Simulation summary

[optB88-vdW] Sc₂Si (space group Cmcm): formation enthalpy = -0.61 eV/atom
[r2SCAN+D3(BJ)] MoOCl₄ (space group I4): unit-cell parameter a = 8.331 Å, lattice parameter c = 4.035 Å, density = 3.009 g/cm^3, mean distance to the closest neighbouring atom = 2.090 Å, mean shortest distance from Cl to any other atom = 2.292 Å
[HSE06+D3] Al₄Te₃SeAt₄ (space group P1), P = 2 GPa: average volume per atom = 32.9 A^3/atom
[PET-OMat-S (machine-learned potential)] CoTaO3 (space group R-3): G_H = 43.61 GPa, modulus of elasticity (Hill average) = 117.3 GPa, c11 = 223.6 GPa, c12 = 140.1 GPa, c13 = 87.76 GPa, c33 = 132.1 GPa
[PET-MAD-S 1.6 (machine-learned potential)] Ca₂HfZrSbP₃ (space group Pm): softest optical mode frequency at q = 0 (negative if unstable) = 69.27 1/cm
[DFT (PBEsol)] La₃SnC (space group I4mm): formation enthalpy = -0.30 eV/atom
[r2SCAN meta-GGA] wolframite-type InVO4 (space group P2/c): softest optical mode frequency at q = 0 (negative if unstable) = 92.89 1/cm
[DFT (PBEsol)] VTaNbC₃ (space group Imm2): bulk modulus = 323 GPa
[AM05] MgCdSi₂P₄ (space group I4̄): theoretical band gap = 1.42 eV
[HSE06 hybrid DFT] MgPb₃S₃Se (space group R3m): softest optical mode frequency at q = 0 (negative if unstable) = 37.31 1/cm
[B3LYP] GaAl₂PSb₂ (space group P3m1), under biaxial strain of +3.6% in the (0001) plane: theoretical direct band gap = 0.644 eV
[DFT-LDA] MgZn3S2Te2 (space group R3m): theoretical direct band gap = 0.256 eV
[r2SCAN+D3(BJ)] GaPS₂Se₂ (space group C2): theoretical band gap = 2.04 eV
[DFT (PBEsol)] YPd₂Al₃ (space group P6/mmm): electronic density of states near the Fermi level (within about 0.2 eV) = 0.399 states/eV per atom, G_H = 70.91 GPa, modulus of elasticity (Hill average) = 178.6 GPa, c11 = 202.0 GPa, c12 = 70.87 GPa, c13 = 78.53 GPa
[r2SCAN+rVV10] Ba4Zr3PbO12 (space group Im-3m): average electron effective mass = 0.38 m0
[HSE03] BP (space group R-3m): theoretical direct band gap = 3.131 eV; vs observed: BP (F-43m): smallest direct gap 4.25 eV (film, photo- and electroreflectance)